Computed values

Crystal & Space group & Case & measured & Method & Result \\
\hline
KTaO3 & Pm-3m & -0.75% biaxial strain in the (110) plane & unstrained KTaO3 (cubic perovskite, Pm-3m): density 7.022 g/cm³ (calculated from crystal structure) & r2SCAN meta-GGA & density 7.047 g/cm³; mean distance to the nearest neighbour 2.152 Å; shortest distance from Ta to its first shell of neighbours 1.983 Å; longest distance from Ta to its first shell of neighbours 1.995 Å; strain normal to the (110) plane 0.496 % \\
tetragonal CuW$_2$Ta$_3$ & P4/mmm, tetragonal & - & - & r2SCAN meta-GGA & density 16.60 g/cm³; mean distance to the nearest neighbour 2.752 Å; lattice constant a 3.241 Å; lattice constant c 9.277 Å; mean distance from the Cu site to its 8 nearest neighbours 2.735 Å \\
LaHf2Zn & P4/mmm & - & - & r2SCAN meta-GGA & density 10.29 g/cm³; mean distance to the nearest neighbour 2.968 Å; lattice constant a 3.295 Å; lattice constant c 8.343 Å; mean distance from the Hf site to its 13 nearest neighbours 3.203 Å \\
K5AuO2Se & P4/mmm & - & - & HSE06 hybrid DFT & density 3.251 g/cm³; mean distance to the nearest neighbour 2.526 Å; lattice constant a 5.301 Å; lattice constant c 9.152 Å; mean distance from the Se site to its 12 nearest neighbours 3.579 Å \\
tetragonal cadmium germanium arsenide & P-4m2, tetragonal & - & CdGeAs2 (I-42d): density 5.6 g/cm³ (crystalline state) & r2SCAN meta-GGA & density 5.465 g/cm³; mean distance to the nearest neighbour 2.518 Å; lattice constant a 4.071 Å; lattice constant c 6.138 Å; mean distance from the Ge site to its 4 nearest neighbours 2.486 Å \\
tetragonal Ni$_2$RuMgC & P4/mmm, tetragonal & - & - & r2SCAN meta-GGA & density 7.341 g/cm³; mean distance to the nearest neighbour 2.078 Å; lattice constant a 3.807 Å; lattice constant c 3.976 Å; mean distance from the Ru site to its 2 nearest neighbours 1.988 Å \\
cubic cadmium selenide & Fm-3m, cubic & +1.2% isotropic strain within the (110) plane & unstrained CdSe (wurtzite, P63mc): density 5.6738 g/cm³ (298 K, X-ray density) & r2SCAN meta-GGA & density 6.822 g/cm³; mean distance to the nearest neighbour 2.846 Å; shortest distance from Cd to its first shell of neighbours 2.846 Å; longest distance from Cd to its first shell of neighbours 2.877 Å; strain normal to the (110) plane -0.997 % \\
tetragonal YB$_2$C$_2$ & I4/mcm, tetragonal & - & - & r2SCAN meta-GGA & density 4.365 g/cm³; mean distance to the nearest neighbour 1.751 Å; lattice constant a 5.332 Å; lattice constant c 7.201 Å; mean distance from the Y site to its 16 nearest neighbours 2.716 Å \\
trigonal CsGeSb & P3m1, trigonal & - & - & r2SCAN meta-GGA & density 4.987 g/cm³; mean distance to the nearest neighbour 3.054 Å; lattice constant a 4.284 Å; lattice constant c 6.858 Å; mean distance from the Cs site to its 6 nearest neighbours 3.739 Å \\
triclinic K$_2$I$_2$BrCl & P1, triclinic & - & - & DFT (PBEsol) & density 3.232 g/cm³; mean distance to the nearest neighbour 3.000 Å; mean distance from K to its 5 nearest neighbours 3.219 Å \\
NiSi2 & Fm-3m & -0.75% biaxial strain in the (110) plane & unstrained NiSi2 (C1 (CaF2 type), Fm-3m): density 4.84 g/cm³ & r2SCAN meta-GGA & density 4.933 g/cm³; mean distance to the nearest neighbour 2.318 Å; shortest distance from Ni to its first shell of neighbours 2.318 Å; longest distance from Ni to its first shell of neighbours 2.330 Å; strain normal to the (110) plane 0.615 % \\
MnRh & Pm-3m & +1.6% biaxial strain in the (110) plane & - & r2SCAN meta-GGA & density 9.308 g/cm³; mean distance to the nearest neighbour 2.611 Å; shortest distance from Mn to its first shell of neighbours 2.611 Å; longest distance from Mn to its first shell of neighbours 2.659 Å; strain normal to the (110) plane -1.193 % \\
Pb4Ge3Si3 & Imm2 & - & - & r2SCAN meta-GGA & density 6.543 g/cm³; mean distance to the nearest neighbour 2.599 Å; lattice constant a 4.204 Å; lattice constant b 4.343 Å; lattice constant c 31.44 Å; mean distance from the Pb site to its 4 nearest neighbours 2.762 Å \\
cubic ZrCa$_6$Se$_8$ & Fm-3m, cubic & -1.5% isotropic strain within the (001) plane & - & HSE06 hybrid DFT & density 3.994 g/cm³; mean distance to the nearest neighbour 2.819 Å; shortest distance from Ca to its first shell of neighbours 2.905 Å; longest distance from Ca to its first shell of neighbours 2.973 Å; strain normal to the (001) plane 0.612 % \\
YbNi2Si2 & I4/mmm & - & - & r2SCAN meta-GGA & density 7.850 g/cm³; mean distance to the nearest neighbour 2.430 Å \\
SrCaAg2Au2Si4 & C222 & - & - & r2SCAN meta-GGA & density 7.266 g/cm³; mean distance to the nearest neighbour 2.618 Å; lattice constant a 6.153 Å; lattice constant b 10.32 Å; lattice constant c 6.118 Å; mean distance from the Au site to its 4 nearest neighbours 2.591 Å \\
tetragonal PtMoZrHf & P4mm, tetragonal & - & - & r2SCAN meta-GGA & density 12.76 g/cm³; mean distance to the nearest neighbour 2.858 Å; lattice constant a 3.350 Å; lattice constant c 6.500 Å; mean distance from the Pt site to its 8 nearest neighbours 2.894 Å \\
monoclinic Zn$_2$CdMg$_2$PbSe$_6$ & Cm, monoclinic & - & - & r2SCAN meta-GGA & density 5.110 g/cm³; mean distance to the nearest neighbour 2.540 Å; lattice constant a 15.20 Å; lattice constant b 4.202 Å; lattice constant c 10.60 Å; β of the conventional cell 111.0 ° \\
hcp gallium & P6$_3$/mmc, hexagonal & - & Ga (alpha (A11), Cmce): density 5.91 g/cm³ & DFT (PBEsol) & density 6.492 g/cm³; mean distance to the nearest neighbour 2.909 Å; lattice constant a 2.909 Å; lattice constant c 4.868 Å; mean distance from the Ga site to its 12 nearest neighbours 2.933 Å \\
monoclinic ordered Sn$_{0.5}$Ge$_{0.5}$As & Cm, monoclinic & - & - & r2SCAN+D3(BJ) & density 5.543 g/cm³; mean distance to the nearest neighbour 2.518 Å; lattice constant a 16.07 Å; lattice constant b 3.923 Å; lattice constant c 9.883 Å; β of the conventional cell 100.3 ° \\
double perovskite TaScBa$_2$O$_6$ & - & - & a = 8.226 Å (powder, synchrotron X-ray diffraction) & r2SCAN meta-GGA & density 7.091 g/cm³; mean distance to the nearest neighbour 2.193 Å; lattice constant a 8.237 Å; mean distance from the Sc site to its 6 nearest neighbours 2.120 Å \\
tetragonal lithium gallium selenide & I-42d, tetragonal & - & a = 5.861, c = 10.728 Å (powder X-ray diffraction); LiGaSe2 (Pna21): density 4.24 g/cm³ (single crystal, calculated from X-ray cell) & r2SCAN meta-GGA & density 4.173 g/cm³; mean distance to the nearest neighbour 2.447 Å; lattice constant a 5.872 Å; lattice constant c 10.83 Å; mean distance from Li to its 4 nearest neighbours 2.546 Å \\
Sr4Te2Br3Cl & Cm & - & - & r2SCAN+D3(BJ) & density 4.275 g/cm³; mean distance to the nearest neighbour 3.074 Å; lattice constant a 18.97 Å; lattice constant b 4.810 Å; lattice constant c 8.348 Å; β of the conventional cell 116.0 ° \\
cubic AlNb & Fd-3m, cubic & - & - & r2SCAN meta-GGA & density 5.966 g/cm³; mean distance to the nearest neighbour 2.788 Å; lattice constant a 6.439 Å; mean distance from the Nb site to its 8 nearest neighbours 2.788 Å \\